Calculated properties

| Compound | Symmetry | System | Functional | Remark | Result | experiment |
|---|---|---|---|---|---|---|
| ordered MgSe$_{0.5}$Te$_{0.5}$ | No. 122 | (001) biaxial strain, ε = -2.4% | vdW-DF-cx | - | strain energy 4.725 meV/atom; ⟨σ$_{∥}$⟩ (tension positive) -0.998 GPa | - |
| PtNi2Si4 | R-3m | at 3 GPa | PBEsol | - | minimum optical phonon frequency ω$_{min}$ at the Γ point (imaginary modes negative) 76.57 1/cm | - |
| cobalt platinum germanide CoPtGe | No. 216 | - | PBEsol | - | formation enthalpy -0.20 eV/atom | - |
| gold aluminum selenide AuAlSe$_{2}$ | No. 166 | in the unit cell of AuAlS$_{2}$ | r2SCAN | - | minimum optical phonon frequency ω$_{min}$ at the Γ point (imaginary modes negative) 40.60 1/cm; average high-frequency dielectric constant 8.072; static refractive index n(0) averaged over directions 2.841; optical birefringence (extraordinary minus ordinary) 0.378 | - |
| ditungsten nitride | No. 194 | - | OFR2 | - | DOS within ~0.2 eV of E$_{F}$ 0.617 states/eV per atom | - |
| cadmium mercury zinc sulfide CdHg$_{2}$ZnS$_{4}$ | No. 38 | - | PBEsol | doubtful: the gap is so narrow that the bands may be inverted | average electron effective mass 0.05 m_e | - |
| barium strontium molybdenum oxide BaSrMo$_{2}$O$_{8}$ | No. 6 | (100) biaxial strain, ε = +0.8% | DSH | - | calculated direct band gap 7.621 eV | BaSrMo2O8 (alloy, I41/a): band gap = 4.71 eV (nanostructure, UV-visible absorption) |
| Ta6CN5 | P-6m2 | - | PET-OMat-S (machine-learned potential) | - | arithmetic mean of the Voigt and Reuss shear moduli 206.8 GPa; Hill-averaged Young's modulus 513.3 GPa; C$_{11}$ 609.9 GPa; C$_{12}$ 183.3 GPa; C$_{13}$ 163.1 GPa; C$_{33}$ 744.6 GPa | - |
| scheelite-type LuVO4 | I41/a | +1% biaxial strain in the (110) plane | r2SCAN | - | mean atomic volume 11.4 Å³ per atom | unstrained LuVO4 (I41/amd): volume = 12.80 Å³/atom (298 K, diffraction) |
| potassium rhodium selenide KRhSe$_{2}$ | No. 166 | - | HSE06 | - | bulk modulus B 59 GPa | - |
| W3MoS3Se5 | P3m1 | at 4.5 GPa | HSE06+D3(BJ) | - | calculated VBM–CBM gap 0.63 eV | - |
| HfPbSe$_{3}$Te | No. 156 | (0001) biaxial strain, ε = +2.4% | r2SCAN+rVV10 | - | DOS within ~0.2 eV of E$_{F}$ 0.179 states/eV per atom; strain energy 10.14 meV/atom; ⟨σ$_{∥}$⟩ (tension positive) 2.338 GPa | - |
| Co2AgAl | P3m1 | +2% uniaxial strain along [1-100], other dimensions held | PBEsol | - | DOS within ~0.2 eV of E$_{F}$ 0.793 states/eV per atom; Fermi-surface average of v$_{F}$ 2.926 10⁵ m/s; spin polarization near the Fermi level -47.65 %; highest spin moment of any atom 1.848 Bohr magnetons; strain energy 3.456 meV/atom; uniaxial tensile stress (negative in compression) 4.333 GPa | - |
| NbSe$_{2}$H | No. 160 | - | DSH | - | calculated VBM–CBM gap 1.97 eV | - |
| potassium copper iridium hydride K$_{2}$CuIrH$_{6}$ | No. 164 | (0001) biaxial strain, ε$_{∥}$ = +1%, ε$_{⊥}$ = 0 | HSE06 | - | calculated direct band gap 3.231 eV; strain energy 0.470 meV/atom; ⟨σ$_{∥}$⟩ (tension positive) 0.499 GPa | - |
| La$_{2}$AsS | No. 123 | - | LDA | - | minimum optical phonon frequency ω$_{min}$ at the Γ point (imaginary modes negative) 85.03 1/cm | - |
| CaAl2B2O7 | R32 | at 4 GPa | PBEsol | - | calculated VBM–CBM gap 4.90 eV | - |
| Nb-Pt-Zn compound NbPtZn | No. 63 | - | MACE-MPA-0 (machine-learned potential) | doubtful: it relaxed to a cell whose proportions differ from the given one's by over 8% | minimum optical phonon frequency ω$_{min}$ at the Γ point (imaginary modes negative) 68.15 1/cm | - |
| wurtzite GaN | P63mc | +3% biaxial strain in the (10-10) plane, other dimensions held | r2SCAN | - | strain energy 28.51 meV/atom; ⟨σ$_{∥}$⟩ (tension positive) 12.56 GPa | - |
| aluminum orthoarsenate | No. 152 | (0001) biaxial strain, ε = +1.5% | optB86b-vdW | - | calculated VBM–CBM gap 4.29 eV | - |
| Ba-Au compound Ba$_{2}$Au | No. 166 | in the unit cell of Ba$_{2}$Pt | r2SCAN | - | DOS within ~0.2 eV of E$_{F}$ 0.971 states/eV per atom; Fermi-surface average of v$_{F}$ 3.646 10⁵ m/s; direction-averaged ω$_{p}$ 3.043 eV; unscreened plasma energy in the basal plane 2.739 eV; c-axis Drude plasma frequency 3.574 eV; orientationally averaged ρλ figure of merit 21.99 10⁻¹⁶ Ω m² | - |
| Cd$_{3}$Zn$_{3}$O$_{2}$Te$_{4}$ | No. 8 | - | r2SCAN | - | mean atomic volume 25.7 Å³ per atom | - |
| indium gallium aluminum nitride In$_{3}$Ga$_{2}$Al$_{2}$N$_{7}$ | No. 119 | - | HSE06 | - | mean atomic volume 12.7 Å³ per atom | - |
| BeCd2Te3 | Cmc21 | - | PBEsol | without LO-TO splitting | ω$_{max}$(Γ) 450 1/cm | - |
| SrO | Pm-3m | - | AFQMC | - | bulk modulus B 101 GPa | SrO (phase not stated): bulk modulus = 87.7 GPa (80 K, from single-crystal elastic constants) |
| lanthanum yttrium indium nitride LaY$_{2}$InN | No. 123 | - | PBEsol | - | S-wave velocity of the polycrystalline material 3.004 km/s; elastic Debye temperature θ$_{D}$ 347.3 K | - |
| calcium dibromide | No. 166 | - | r2SCAN+D3(BJ) | - | minimum optical phonon frequency ω$_{min}$ at the Γ point (imaginary modes negative) 101.5 1/cm; average lattice thermal conductivity at 300 K 2.985 W/m-K; lattice thermal conductivity perpendicular to the c axis at 300 K 4.002 W/m-K; lattice thermal conductivity (κ$_{xx}$ + κ$_{yy}$ + κ$_{zz}$)/3 at 300 K with one isotope per element 3.008 W/m-K | - |
| Ir-Zn-Al compound Ir$_{2}$ZnAl | No. 123 | - | rev-vdW-DF2 | doubtful | Fermi-surface average of v$_{F}$ 9.696 10⁵ m/s | - |
| lead tin mercury telluride Pb$_{3}$Sn$_{2}$HgTe$_{6}$ | No. 12 | - | PBEsol | - | elastic Debye temperature θ$_{D}$ 161.5 K | - |
| rutile iridium(IV) oxide | - | - | SevenNet-0 (machine-learned potential) | - | mean atomic volume 11.0 Å³ per atom | volume = 10.68 Å³/atom (diffraction) |
| La-Sc-Zn compound LaScZn$_{2}$ | No. 225 | - | vdW-DF3-opt1 | - | mean atomic volume 21.9 Å³ per atom | - |
| PbTiAlSnO6 | Pm | - | HSE06 | - | DOS within ~0.4 eV of E$_{F}$ 0.149 states/eV per atom | - |